PBE run on wurtzite ZnO (P63mc), (10-10) surface, 14.2 Å film finished: conduction band minimum below the vacuum level = 4.98 eV; vs experiment: electron affinity 4.6 eV (single crystal, (10-10) face, sputtered and annealed, extrapolated to time zero after annealing, ARUPS)
PBE run on ordered PtGe0.5Si0.5 (No. 11), (010) surface plane, d_slab = 5.5 Å finished: work function = 4.74 eV
PBE run on HfNZr (No. 31), (100) surface plane, d_slab = 6.6 Å finished: work function = 3.14 eV
PBE run on MnNbO4 (No. 119), (100) surface plane, d_slab = 7.9 Å finished: maximum spin magnetic moment on a single atom = 3.149 μB
MACE-MPA-0 (machine-learned potential) run on GeO8SiSn2 (No. 71) finished: bulk elastic modulus = 198 GPa
WC run on Ga3AlN4 (Cm), (010) surface, 8.0 Å film finished: VBM depth below vacuum = 5.74 eV
r2SCAN run on diamond-cubic Ge (Fd-3m) finished: V/N = 22.9 Å³/atom; vs experiment: volume 22.64 Å³/atom (298 K, diffraction)
PBEsol run on CdZnTe2 (P3m1), Al substituting for Cd (site 1 of 2), 1 in 8 finished: lattice parameter a = 4.440 Å, lattice constant c = 14.52 Å, average bond length at the dopant site (4 nearest neighbors) = 2.668 Å, ΔV/V (per-atom volumes) = -0.141 %